Compound	Space group	System	Method	Remark	Result	experimental value
Fe2Pt3Ni3	P4mm, No. 99	(001) in-plane biaxial strain of +1%	PBEsol	-	magnetic moment per atom 1.1 μB/atom	-
GaInBN3	P3m1	-	MACE-MPA-0 (machine-learned potential)	-	elastic stiffness coefficient c11 -369.8 GPa; elastic stiffness coefficient c12 726.9 GPa; elastic stiffness coefficient c13 87.91 GPa; elastic stiffness coefficient c33 389.1 GPa; elastic stiffness coefficient c44 35.92 GPa	-
ordered Mg0.5Zn0.5Te	P3m1, No. 156	-	HSE06	-	calculated band gap E_g 2.2 eV	-
HfZr2TiO8	Amm2, No. 38	-	r2SCAN	-	mean atomic volume 11 Å^3/atom	-
MoSi	Cmmm	-	PET-OMat-S (machine-learned potential)	-	mean atomic volume 15 Å^3/atom	-
Zr2TiC3	P-3m1	-	WC	-	density of states within about 0.2 eV of the Fermi energy 0.155 states/eV per atom	-
InBNAs	R3m	-	PET-MAD-S 1.6 (machine-learned potential)	-	mean atomic volume 15 Å^3/atom	-
AlBP2	P-6m2, No. 187	-	PET-OMat-S+D3(BJ) (machine-learned potential)	-	Hill-averaged shear modulus G_H 12.40 GPa; polycrystalline Young's modulus (Hill) 34.26 GPa; elastic stiffness coefficient c11 209.7 GPa; elastic stiffness coefficient c12 164.0 GPa; elastic stiffness coefficient c13 8.60 GPa; elastic stiffness coefficient c33 9.05 GPa	-
CdSeMoO6	-	2D sheet	r2SCAN	-	average nearest-neighbor distance 1.806 Å; height difference Δz between the highest and lowest atoms 7.844 Å; a-axis length 5.184 Å; mean distance between the selenium site and the 4 closest atoms 1.885 Å	-
RuPdNi2Ge4	Pm, No. 6	-	MACE-MPA-0 (machine-learned potential)	-	bulk modulus B_0 127 GPa	-
Y2InGaO6	P-6m2, No. 187	3 GPa	PET-OMAD-S (machine-learned potential)	-	mean atomic volume 13 Å^3/atom	-
TiTaAl2	I4/mmm	-	PET-OMat-S (machine-learned potential)	-	Hill-averaged shear modulus G_H 71.11 GPa; polycrystalline Young's modulus (Hill) 181.8 GPa; elastic stiffness coefficient c11 180.0 GPa; elastic stiffness coefficient c12 129.9 GPa; elastic stiffness coefficient c13 103.9 GPa; elastic stiffness coefficient c33 196.0 GPa	-
TiF2Cl2	Cmmm, No. 65	(010) in-plane biaxial strain of -1%	LDA	doubtful	CBM effective mass 1.27 m0	-
CoRu	P63/mmc, No. 194	-	BLYP	-	magnetic moment per atom 0.8 μB/atom	-
MgSnZn2O4	C2/m	at 8 GPa	SCAN	-	calculated E_g^dir 1.245 eV	-
AlBNAs	Pmm2	at 4 GPa	PBEsol	-	density of states within about 0.2 eV of the Fermi energy 0.195 states/eV per atom; mean carrier speed at the Fermi energy 8.429 10⁵ m/s	-
AlGaO3	R3c	-2% biaxial strain in the (11-20) plane	PBEsol	-	calculated E_g^dir 4.160 eV	AlGaO3 (alloy, R-3c): band gap = 6.45 eV (film, XPS energy-loss onset)
NbGa2	P6/mmm, No. 191	-	r2SCAN	-	calculated band gap E_g 0.0 eV	-
CaRu2HfO6	R32, No. 155	-	PBE	-	mean atomic volume 11 Å^3/atom	-
2H-SiC	P63mc	at 15 GPa	PBEsol	-	wavenumber of the lowest-lying optical phonon at the Brillouin zone centre (negative if imaginary) 250.2 cm⁻¹; average high-frequency dielectric constant 6.985	SiC (P63mc) at ambient pressure: electronic permittivity = 6.84 (along c, long-wavelength limit of Cauchy fit to measured indices)
Zn2CdO3	Cmc21, No. 36	(001) in-plane biaxial strain of +3%	PBEsol	-	calculated band gap E_g 0.2 eV	-
hcp iridium	-	-	PET-OMat-S (machine-learned potential)	-	Hill-averaged shear modulus G_H 121.7 GPa; polycrystalline Young's modulus (Hill) 325.6 GPa; elastic stiffness coefficient c11 562.1 GPa; elastic stiffness coefficient c12 223.7 GPa; elastic stiffness coefficient c13 218.7 GPa; elastic stiffness coefficient c33 571.3 GPa	Ir (Fm-3m): Young's modulus = 524 GPa (annealed); Ir (fcc, Fm-3m): shear modulus = 210 GPa (293 K)
KAgO	F-43m, No. 216	-	PBE	-	wavenumber of the lowest-lying optical phonon at the Brillouin zone centre (negative if imaginary) 63.52 cm⁻¹	-
MgCdZn2Te4	Cm	+2.25% biaxial strain in the (001) plane	PET-OMat-S (machine-learned potential)	-	E_strained − E_unstrained 5.660 meV per atom; average of the two in-plane principal stresses (tension taken as positive) 1.216 GPa	-